When Li3PS2O2 (space group Fmm2) is calculated with LDA (remark: doubtful: it relaxed to a cell whose proportions differ from the given one's by over 8%), the volume per atom is 13.1 Å3/atom.
We ran MACE-MPA-0 (machine-learned potential) on Zr2PdZn2 (space group P4/mbm) (remark: doubtful: it relaxed to a cell whose proportions differ from the given one's by over 8%) and found that its volume per atom is 18.2 Å3/atom.
We ran PBEsol on BeCuS2 (space group P-4m2) and found that its volume per atom is 15.4 Å3/atom.
In the lab, ZnP2 (P41212) shows a volume of 19.99 Å³/atom (diffraction). We ran r2SCAN on ZnP2 (space group Pna21) and found that its volume per atom is 19.7 Å3/atom.
When Ba3Sr3ZrO8 (space group C2/m) is calculated with rigid-ion Morse (force field), the volume per atom is 19.4 Å3/atom.
When Ga2SbP (space group Pmc21) is calculated with PBEsol, the volume per atom is 24.0 Å3/atom.
When Ba2VO4 (space group Fmmm) is calculated with r2SCAN, the volume per atom is 15.2 Å3/atom.
We ran SevenNet-0+D3(BJ) (machine-learned potential) on MgCd2Se3 (space group C2/m) and found that its volume per atom is 21.9 Å3/atom.
When MgZr2In (space group I4/mmm) is calculated with PBEsol, the volume per atom is 21.1 Å3/atom.
We ran r2SCAN on Hf8AlGaGe2B4 (space group Imm2) and found that its volume per atom is 17.4 Å3/atom.
When Nb6Mo5Ru (space group Immm) is calculated with MACE-MPA-0 (machine-learned potential), the volume per atom is 16.7 Å3/atom.
When GaPTe2Se2 (space group P1) is calculated with LDA (remark: doubtful: it relaxed to a cell whose proportions differ from the given one's by over 8%), the volume per atom is 27.1 Å3/atom.
When Co2NiGa3 (space group P4/mmm) is calculated with r2SCAN, the volume per atom is 11.7 Å3/atom.
We ran rVV10 on SnS2 (space group P42/nmc) and found that its volume per atom is 26.3 Å3/atom.
We ran SevenNet-0 (machine-learned potential) on K2O6IBr (space group R3m) and found that its volume per atom is 18.9 Å3/atom.
We ran TM on Ti6InGaSe (space group F-43m) and found that its volume per atom is 18.1 Å3/atom.
We ran PET-OMat-S (machine-learned potential) on ScIn2Ga4AlAs8 (space group Pm) and found that its volume per atom is 25.9 Å3/atom.
We ran r2SCAN on PdNi2 (space group P-3m1) and found that its volume per atom is 12.3 Å3/atom.
When CsRbIn2As2O (space group Cm) is calculated with LDA, the volume per atom is 26.9 Å3/atom.
When Sr4Cd2BiSb3 (space group Cm) is calculated with r2SCAN, the volume per atom is 34.5 Å3/atom.
We ran MACE-MPA-0 (machine-learned potential) on Ca4As7P (space group Cm) and found that its volume per atom is 22.7 Å3/atom.
When Cd3Zn2S5 (space group C2) is calculated with PET-OMat-S+D3(BJ) (machine-learned potential), the volume per atom is 22.7 Å3/atom.
When PtPdTe4 (space group C2/m) is calculated with PBEsol, the volume per atom is 24.1 Å3/atom.
We ran MACE-MPA-0 (machine-learned potential) on Pt8Zn4SiGe3 (space group Cm) and found that its volume per atom is 16.6 Å3/atom.
We ran PBEsol on Nb4Mo8IrRh3 (space group Cm) and found that its volume per atom is 15.5 Å3/atom.
When YbPd2Pt (space group P4/mmm) is calculated with LDA, the volume per atom is 15.4 Å3/atom.
In experiments on PbO2 (P42/mnm), the volume is 13.88 Å³/atom (diffraction). We ran PBEsol on PbO2 (space group Pnnm) and found that its volume per atom is 14.2 Å3/atom.
We ran PBEsol on Ba2Zn2SeS3 (space group Pm) and found that its volume per atom is 31.3 Å3/atom.
When Hf2ZrRu3Co3Al3 (space group Imm2) is calculated with PET-OMat-S (machine-learned potential), the volume per atom is 14.6 Å3/atom.
When AuSnSb (space group R3) is calculated with PBEsol, the volume per atom is 24.8 Å3/atom.
We ran r2SCAN on ScCuSeS (space group Cm) and found that its volume per atom is 19.4 Å3/atom.
Experiment gives Ag2SO3 (P21/c) a volume of 14.69 Å³/atom (diffraction). When Ag2SO3 (space group P21/c) is calculated with PBEsol, the volume per atom is 14.3 Å3/atom.